DFT results

Within r²SCAN, MnFe3B4 (Pm, #6) is found to have a magnetic moment per atom of 0.94 Bohr magnetons per atom.
Within GGA-PBEsol, Fe7CoPtNi5 (P4mm, #99) is found to have a magnetic moment per atom of 1.65 Bohr magnetons per atom.
Within r2SCAN+rVV10, La2FeAlO6 (P4/mmm, #123) is found to have a magnetic moment per atom of 0.23 Bohr magnetons per atom.
Within r²SCAN, AgFe2F7 (C2/c, #15) is found to have a magnetic moment per atom of 0.00 Bohr magnetons per atom.
Fe3Ni5 (Pmm2, #25) was studied in GGA-PBE, where its magnetic moment per atom equals 1.36 Bohr magnetons per atom.
Sn2NiB2O6 (P21/c, #14) was studied in r²SCAN, where its magnetic moment per atom equals 0.18 Bohr magnetons per atom.
Within DFT-LDA, Fe2PtPd (Pmm2) (on the lattice of Fe2PtNi) is found to have a magnetic moment per atom of 1.50 Bohr magnetons per atom.
Within GGA-PBEsol, CoO (P63/mmc, #194) is found to have a magnetic moment per atom of 0.00 Bohr magnetons per atom.
Within GGA-PBEsol, perovskite EuTiO3 (Pm-3m, #221) (+1% (001) biaxial strain) is found to have a magnetic moment per atom of 1.37 Bohr magnetons per atom. Experimentally, unstrained EuTiO3 (perovskite, slightly tetragonal at low temperature, I4/mcm) has a saturation moment per atom of 1.346 μB (powder, SQUID magnetometry).
Within LAK, V3Se4 (C2/m) (spins alternating (010) planes) is found to have a magnetic moment per atom of 0.00 Bohr magnetons per atom.
MnCoSb2As2 (Pm, #6) was studied in DFT-LDA, where its magnetic moment per atom equals 0.13 Bohr magnetons per atom.
GdY2Ge4 (Cmcm) was studied in PBE+U, where its magnetic moment per atom equals 0.00 Bohr magnetons per atom.